formula; space group; system; functional; result; measured
Co3NiH2; P-3m1; -; r2SCAN+rVV10; formation energy from the elements 0.04 eV/atom; -
half-Heusler MgNiSb; F-43m; -; derived from the RPA on formation and cohesion (on PBEsol's orbitals); ΔEf per Mg atom (RPA) -1.34 eV; -
CeRu6B4; #174; -; r2SCAN meta-GGA; "ρ_calc 9.69 g/cm^3; energy relative to competing phases 240 meV atom⁻¹; atomization energy per atom 6.27 eV/atom; density of states at the Fermi level 0.84 per eV per atom"; -
K2Mg(SeO3)2; R-3m; -; r2SCAN+rVV10; formation energy from the elements -1.77 eV/atom; -
SrLa3MgAlO8; #38; -; r2SCAN meta-GGA; "ρ_calc 6.17 g/cm^3; energy relative to competing phases 3 meV atom⁻¹; atomization energy per atom 6.43 eV/atom"; -
Cs2NaYCl6; Fm-3m; -; r2SCAN+rVV10; formation energy from the elements -2.54 eV/atom; formation enthalpy = -2.5 eV/atom (ideal cryolite (elpasolite), cubic, single crystal, 298 K, solution calorimetry with thermochemical cycle)
Sr2AgO2I; #166; -; r2SCAN+rVV10; magnetization M 0.00 Bohr magnetons per atom; -
ZnCN2; #119; -; r2SCAN meta-GGA; ε_inf 3.49; -
Sc2BeSi3; #191; -; r2SCAN meta-GGA; formation energy from the elements -0.58 eV/atom; -
Mg2Au; #62; -; DFT (PBE); mean atomic volume 19.5 Å^3/atom; volume = 19.01 Å³/atom (diffraction)
Pd4Ga; #87; -; DFT (PBE); formation energy from the elements -0.38 eV/atom; -
RbY2CuS4; Cmcm; -; r2SCAN+rVV10; "shear modulus G 36 GPa; E-modulus 90 GPa"; -
MnSe; P4/nmm; -; r2SCAN meta-GGA; magnetization M 0.00 Bohr magnetons per atom; -
Sr2Fe2O5; I4/mmm; -; r2SCAN+U; mean atomic volume 19.4 Å^3/atom; Sr2Fe2O5 (Ima2): volume = 13.57 Å³/atom (diffraction)
K2Be2O3; #14; -; DD-r2SCANH; DD-r²SCANH direct–fundamental gap difference Eg,dir − Eg 0.19 eV; -
Cs2BiCuI6; #160; -; r2SCAN meta-GGA; mean atomic volume 45.9 Å^3/atom; -
LaPt3Si; #99; -; r2SCAN meta-GGA; formation energy from the elements -1.18 eV/atom; -
LaTiBO5; #144; -; r2SCAN meta-GGA; high-frequency dielectric constant ε∞ (r2SCAN) 4.15; -
Ca3Cu2Pb2As4; #164; -; r2SCAN+rVV10; magnetization M 0.00 Bohr magnetons per atom; -
Lu2Au2In; P4/mbm; -; r2SCAN meta-GGA; magnetization M 0.00 Bohr magnetons per atom; -
SrMgTiO4; #39; -; r2SCAN meta-GGA; mean atomic volume 12.1 Å^3/atom; -
Ca2MgP2; #36; -; HSE06 hybrid DFT; calculated band-gap energy 2.14 eV; -
CaZnSiO4·H2O; #9; -; r2SCAN+rVV10; mean atomic volume 10.6 Å^3/atom; volume = 10.56 Å³/atom (diffraction)
GdNiSi2; Cmcm; -; r2SCAN+rVV10; "ρ_calc 6.95 g/cm^3; energy relative to competing phases -33 meV atom⁻¹; atomization energy per atom 5.58 eV/atom; density of states at the Fermi level 0.36 per eV per atom"; -
Zr6Fe13Sb; #140; -; r2SCAN meta-GGA; calculated band-gap energy 0.00 eV; -
KPt2Al2; I4/mmm; -; r2SCAN meta-GGA; mean atomic volume 19.8 Å^3/atom; -
BaFe2Ti2O8; #12; -; r2SCAN+U; magnetization M 0.00 Bohr magnetons per atom; -
Sr2NbHO3; #71; -; r2SCAN linear response; "linear-response magnon bandwidth W 300 meV; Curie-Weiss temperature from linear response -647 K; magnon velocity from linear response 149.1 km/s; Néel temperature in the mean-field approximation (linear response) 735 K"; -
MgFe3B8O16; P2; -; r2SCAN+U; formation energy from the elements -2.45 eV/atom; -
BaV2H6; #227; double counting: following, kelvin: 600; PBEsol+DMFT at 600 K, paramagnetic; "calculated paramagnetic-phase band gap from dynamical mean-field theory 1.1 eV; maximum persistent local magnetic moment along one axis in the paramagnetic state (DMFT) 3.0 μ_B; maximum root-mean-square z component of the instantaneous local moment in DMFT 3.17 μ_B"; -
Mg2HgAs2; #156; -; r2SCAN+rVV10; magnetization M 0.00 Bohr magnetons per atom; -
SrAu2Al3; #191; -; DFT (PBE); formation energy from the elements -0.54 eV/atom; -